At the r2SCAN meta-GGA level, TiMoB3 [Cmcm] shows a volume of 9.2 Å³ per atom.
According to r2SCAN+D3, C2H3N2S2 [P1] has a volume of 14.0 Å³ per atom.
At the r2SCAN meta-GGA level, Cs2HgO2 [I4/mmm] shows a volume of 28.4 Å³ per atom. Measurements on it find a volume of 27.46 Å³/atom (diffraction).
At the r2SCAN meta-GGA level, Ca122 (CaFe2As2) [I4/mmm] shows a volume of 18.6 Å³ per atom.
At the r2SCAN meta-GGA level, LiBaAsP6 [R3] shows a volume of 30.4 Å³ per atom.
At the DFT (PBE) level, T′-neodymium cuprate shows a volume of 14.0 Å³ per atom. In the lab, Nd2CuO4 (I4/mmm) shows a volume of 13.53 Å³/atom (diffraction).
According to r2SCAN meta-GGA, CaZnFe4O8 [R3m] has a volume of 11.2 Å³ per atom.
According to DFT (PBE), Li2BaSnSe4 [I-42m] has a volume of 27.7 Å³ per atom.